formula, symmetry, system, theory, remark, result, experiment
PbSeSnTe, "R-3m, #166", -, PBEsol, -, lattice constant a 4.381 Å; lattice constant c 42.89 Å; density 7.440 g/cm³; mean distance to the nearest neighbour 3.056 Å, -
In5As2Sb3, Imm2, -, LDA, -, volume 31.2 Å³/atom, -
ordered K0.5Li0.5NbO3, "R3m, #160", -, r2SCAN, -, electron effective mass 0.88 m_e, -
Pt8B3C, P4/mmm, -, MACE-MPA-0 (machine-learned potential), without LO-TO splitting, highest zone-center phonon 407 cm-1, -
NaKO, R3m, -, PBEsol, -, electron effective mass 0.35 m_e, -
MgCu2SiSe4, Pmn21, -1.2% uniaxial strain along [010], r2SCAN, -, static dielectric constant 9.0, -
ordered HfS0.5SeTe0.5, "Pm, #6", -, r²SCAN+D3(BJ), -, lattice constant a 6.441 Å; lattice constant b 3.775 Å; lattice constant c 6.524 Å; density 7.063 g/cm³; mean distance to the nearest neighbour 2.637 Å; mean distance from Hf to its 6 nearest neighbours 2.690 Å, -
CoFeHfMn2Si4Zr, "P2, #3", -, r²SCAN+rVV10, -, volume 14.0 Å³/atom, -
O4SiTi, "P2/c, #13", -, PBEsol, -, shear modulus (Hill average) 131.0 GPa; Young's modulus (Hill average) 336.8 GPa; Poisson's ratio (Hill average) 0.286; longitudinal speed of sound in a polycrystal 10.02 km/s; transverse speed of sound in a polycrystal 5.486 km/s, -
TiRuFeGe, F-43m, +1.5% uniaxial strain along [001], r2SCAN, -, calculated smallest direct gap 0.373 eV, -
RbSc2Br7, Cmmm, -, PBEsol, -, shear modulus (Hill average) 16.01 GPa; Young's modulus (Hill average) 41.31 GPa; Poisson's ratio (Hill average) 0.290; longitudinal speed of sound in a polycrystal 3.695 km/s; transverse speed of sound in a polycrystal 2.008 km/s, -
ORb2Se2Zn2, "C2/m, #12", [100] axis strained uniaxially by -2%, r2SCAN, -, volume 23.8 Å³/atom, -
lithium lead selenide (Li2PbSe3), "Imm2, #44", -, HSE06, -, density 4.780 g/cm³; mean distance to the nearest neighbour 2.550 Å; lattice constant a 4.219 Å; lattice constant b 12.67 Å; lattice constant c 5.952 Å; mean distance from the Pb site to its 4 nearest neighbours 2.642 Å, -
silver indium chloride (AgInCl4), "I-4, #82", -, HSE06, doubtful: it relaxed to a cell whose proportions differ from the given one's by over 8%, electron effective mass 0.58 m_e, -
hafnium niobium carbide (HfNbC), "R3m, #160", lattice parameters set to TiNbC values, PBEsol, -, lowest optical phonon at the zone centre (negative if imaginary) 177.7 cm⁻¹, -
AuLa2LiO2Se2, "P-4m2, #115", -, WC, -, electron effective mass 0.23 m_e, -
lithium gallium sulfide (LiGaS2), "I-42d, #122", -, PET-OMat-S+D3(BJ) (machine-learned potential), -, formation energy -1.14 eV/atom, -
intermetallic SrCaPt3Zn, "R3m, #160", [1-100] axis strained uniaxially by -0.75%, MACE-MPA-0 (machine-learned potential), -, volume 19.7 Å³/atom, -
intermetallic MgSn8, "I4/mmm, #139", -, WC, -, density of states within about 0.2 eV of the Fermi level 0.517 states/eV per atom, -
WC-type NNb, "P-6m2, #187", ε_biax = -1% in the (10-10) plane, LDA, -, "density of states within about 0.2 eV of the Fermi level 0.133 states/eV per atom; Drude plasma energy (mean over directions) 1.845 eV; resistivity times mean free path, ρλ (mean over directions) 50.44 10⁻¹⁶ Ω m²; energy relative to the unstrained cell 5.254 meV/atom; mean in-plane stress, positive in tension -7.827 GPa", "NNb (Fm-3m): plasma energy 10.6 eV (film, ellipsometry)"
intermetallic HfZrGa, "P4/nmm, #129", -, HSEsol, -, density of states within about 0.2 eV of the Fermi level 0.685 states/eV per atom, -
S2Se4Zr3, "R3, #146", [0001] axis strained uniaxially by +2%, r²SCAN+D3(BJ), -, mean transverse strain -0.094 %, -
zirconium arsenide (Zr3As4), "I-43d, #220", -, SG4, -, formation energy -1.03 eV/atom, -
barium magnesium telluride (BaMgTe2), "Cmcm, #63", -, HSE03, -, calculated band gap 1.94 eV, -